Ag2CdSiSe2Te2 [Pm, monoclinic]
functional: HSE06
calculated band-gap energy: 1.1 eV

Zn4SSePo2 [I-42m, tetragonal], uniaxial strain ε = +1% along [110]
functional: HSE06
calculated band-gap energy: 0.9 eV

W3Ti2Si2C7 [R3m, rhombohedral], uniaxial strain ε = +2% along [0001]
functional: r2SCAN-L
calculated band-gap energy: 0.0 eV

stibnite-type Bi2S3, uniaxial strain ε = -1% along [001]
functional: M06
calculated band-gap energy: 2.8 eV
experiment: unstrained Bi2S3 (orthorhombic, Pnma): band gap = 1.3 eV

MgCdScN [Pm, monoclinic], ordering with Pm symmetry, 33% of pairs unlike
functional: HSE06
calculated band-gap energy: 0.3 eV

HfNi2Si2 [I4/mmm, tetragonal], +1% uniaxial deformation along [110], cell otherwise fixed
functional: PBEsol
calculated band-gap energy: 0.0 eV

NiAuAl4 [P3m1]
functional: PBEsol+SOC
calculated band-gap energy: 0.0 eV

Ca2NiN2 [C2/m], +1% uniaxial strain along [010]
functional: HISS
remark: doubtful
calculated band-gap energy: 0.9 eV

Hf6NO [P-3, trigonal]
functional: LAK
calculated band-gap energy: 0.0 eV

In4Al2P5As [P3m1, trigonal]
functional: evGW@r2SCAN
calculated band-gap energy: 1.7 eV

MgSiN2 [Cm, monoclinic], same cell size and shape as MgGeN2
functional: evGW0@r2SCAN
calculated band-gap energy: 4.0 eV
experiment: unstrained MgSiN2 (Pna21): band gap = 5.6 eV (X-ray emission and absorption)

rhombohedral CaUO4
functional: HSE06
calculated band-gap energy: 3.8 eV

pre-perovskite PbTiO3 [I4/m]
functional: HSE06
calculated band-gap energy: 3.5 eV

C18H12N4 [P-1, triclinic], under 0.5 GPa
functional: MVS
calculated band-gap energy: 1.8 eV

monoclinic KO3Cl
functional: HSE06@PBE
calculated band-gap energy: 7.1 eV
experiment: band gap = 8.0 eV (reflection and photoemission yield spectra)

Nb5V2 [I4/mmm, tetragonal], ε_biax = -3.6% in the (001) plane
functional: vdW-DF-cx
calculated band-gap energy: 0.0 eV